crystal	symmetry	case	theory	remark	result	measured
K$_{2}$PtTeSe	#12	-	DFT-PBEsol	doubtful	electron effective mass m* 0.41 mₑ	-
BeCd$_{3}$Se$_{4}$	#215	gallium at the cadmium position (GaCd), substitution level 1/12	r2SCAN+rVV10	-	substitution energy 1.33 eV	-
Mg3HgSe4	Cm	-	DFT-PBEsol	-	atomic volume 26.8 Å^3/atom	-
L12 TiPt$_{3}$	#221	lithium at the titanium position (LiTi), substitution level 1/8	DFT-PBEsol	doubtful	substitution energy 0.70 eV	-
CaPt$_{4}$Al$_{6}$	#187	-	DFT-PBEsol	-	DOS within ~0.4 eV of E$_{F}$ 0.385 states/eV per atom	-
Cd2ZnS2Te	P3m1	(11-20) surface, 6.2 Å film	DFT-HSE06	-	ionization potential (IP) 6.02 eV	-
Na$_{2}$ZrGe$_{2}$O$_{7}$	#2	fluorine at the oxygen position (FO) (site 4 of 7), substitution level 1/14	evGW0@r2SCAN	-	theoretical energy gap between occupied and unoccupied states 3.092 eV	-
UB12	Fm-3m	-	DFT-r2SCAN	-	lattice constant a 7.440 Å; calculated density 5.932 g/cm3; average nearest-neighbor distance ⟨d$_{NN}$⟩ 1.772 Å; shortest interatomic distance 1.689 Å	a = 7.473 Å, density = 5.825 g/cm³ (ZrB12 type, X-ray)
CdSnSe$_{2}$	#2	neutral missing tin atom (VSn) (site 1 of 2), 24-atom supercell, referenced to the pure elements	DFT-PBEsol	doubtful	formation enthalpy 0.90 eV	-
TiAgAl$_{2}$	#119	neutral missing aluminum atom (VAl) (site 2 of 2), 36-atom host supercell	DFT-HSE06	-	DOS within ~0.4 eV of E$_{F}$ 0.609 states/eV per atom	-
CoNiAs(010) surface	#62	7.0 Å thick	DFT-HSE06	-	DOS within ~0.2 eV of E$_{F}$ 0.306 states/eV per atom	-
ordered Cd$_{0.25}$Zn$_{0.75}$S$_{0.5}$Se$_{0.5}$(010) surface	#8	4.0 Å thick	DFT-HSE06	-	average nearest-neighbor distance ⟨d$_{NN}$⟩ 2.321 Å; height difference between the highest and lowest nuclei in the film 2.796 Å; shortest interatomic distance 2.253 Å	-
Ta$_{2}$WN$_{3}$(11-20) surface	#187	8.7 Å thick	PET-OMat-S (machine-learned potential)	-	surface energy 2.20 J m-2	-
Zr$_{2}$PtNi$_{2}$	#127	palladium at the platinum position (PdPt), substitution level 1/6	BEEF-vdW	-	DOS within ~0.4 eV of E$_{F}$ 0.718 states/eV per atom	-
Sc$_{4}$AsS$_{3}$(100) surface	#139	10.4 Å thick	r2SCAN+D3(BJ)-ATM	-	DOS within ~0.2 eV of E$_{F}$ 0.573 states/eV per atom	-
TaS$_{2}$	#166	indium at the tantalum position (InTa), x_In = 8.33%	rVV10	doubtful: the cells may differ in a second way, such as a distortion that only some of them made, so their differences needn't come from the stated change	DOS within ~0.4 eV of E$_{F}$ 0.339 states/eV per atom	-